DFT results

[MACE-MPA-0 (machine-learned potential)] half-Heusler GeInLi (F4̄3m): cell volume per atom = 21.5 Å³ per atom
[DFT-r2SCAN] ClN₃Pb (P2₁/m): cell volume per atom = 17.1 Å³ per atom
[DFT-r2SCAN] Ti3V2Hf3 (Immm), at 12 GPa: cell volume per atom = 16.5 Å³ per atom
[MACE-MPA-0 (machine-learned potential)] Pt₃Ta (Fm3̄m): cell volume per atom = 16.3 Å³ per atom; vs measured: Pt3Ta (Pmmn): volume 15.39 Å³/atom (diffraction)
[EAM (force field)] Co2NiPd3 (P3m1): cell volume per atom = 13.2 Å³ per atom
[rVV10] C₂₆H₁₂S₈ (P1̄), under an applied pressure of 1 GPa: cell volume per atom = 11.8 Å³ per atom; vs measured: C26H12S8 (P-1) at ambient pressure: volume 12.85 Å³/atom (113 K, diffraction)
[DFT-r2SCAN] Al₆As₃GaSb₄ (R3m), under biaxial strain of -1.5% in the (0001) plane: cell volume per atom = 25.9 Å³ per atom
[MACE-MPA-0 (machine-learned potential)] Al₆CuIr₃ (P3m1), under biaxial strain of -1% in the (0001) plane: cell volume per atom = 15.5 Å³ per atom
[DFT-r2SCAN] Ag₃Br₆ClI₂ (C2/m): cell volume per atom = 30.7 Å³ per atom
[DFT-PBEsol] MoPt2 (Immm), +2% biaxial strain in the (010) plane: cell volume per atom = 15.2 Å³ per atom; vs measured: unstrained MoPt2 (Immm): volume 15.06 Å³/atom (diffraction)
[DFT-PBEsol] Al₅Fe₄Ir (P4/mmm): cell volume per atom = 11.9 Å³ per atom
[MS0] AlGaMgPd₅ (I4mm): cell volume per atom = 14.5 Å³ per atom